With r2SCAN+rVV10, we obtain for chalcopyrite BCuSe2 (nonmagnetic calculation) a volume of 16.7 Å³/atom.

With r2SCAN, we obtain for B4Be2Nb3 (Cmmm, No. 65) a volume of 9.8 Å³/atom.

With r2SCAN, we obtain for HfN4Sc2Ta (P-6m2, No. 187) a volume of 11.1 Å³/atom.

With r2SCAN, we obtain for cubic HfO7V2 (Pa-3, No. 205) a volume of 17.5 Å³/atom. Measurements on HfO7V2 (Pa-3) find a volume of 16.77 Å³/atom (diffraction).